formula, symmetry, system, method, remark, result, measured
wurtzite ZnSe, P63mc, -, PBEsol, -, a-axis length 3.980 Å; lattice constant c 6.540 Å; D_calc 5.345 g/cm^3; mean nearest-neighbour (NN) spacing 2.441 Å; closest atom–atom distance 2.441 Å, "a = 3.98, c = 6.53 Å (wurtzite), density 5.266 g/cm³ (wurtzite)"
perovskite barium zirconium trisulfide(001), "Pnma, orthorhombic", 7.0 Å thick film, PBE, -, calculated band gap E_g 1.7 eV, "bulk BaZrS3 (distorted perovskite, Pnma): band gap 1.7 eV (powder, photoluminescence and diffuse reflectance)"
half-Heusler TiPtGe(110), -, 8.3 Å thick film, PBE, doubtful: it includes the strain energy of another functional's geometry, γ_surf 2.0 J m-2, -
Pb3CdS4, R-3m, "(11-20) surface, 6.2 Å film", PBE, -, IP 4.8 eV, -
HfSnS2Se2, "P2/m, monoclinic", -, PBE+D3(BJ), -, mean atomic volume 24 Å³ per atom, -
ordered Sc0.5Al0.5N(11-20), "P3m1, trigonal", 5.0 Å thick film, HSE06, -, conduction band minimum below the vacuum level 2.2 eV, -
copper chromium diselenide, "R3m, rhombohedral", -, PBEsol, -, mean atomic volume 18 Å³ per atom, volume 18.89 Å³/atom (diffraction)
Ga6P5As, "P3m1, trigonal", "neutral P monovacancy (site 2 of 5), 36-site supercell", PBEsol, doubtful, total spin magnetic moment of the cell 0.003 μB; maximum spin magnetic moment on a single atom 0.000 μB, -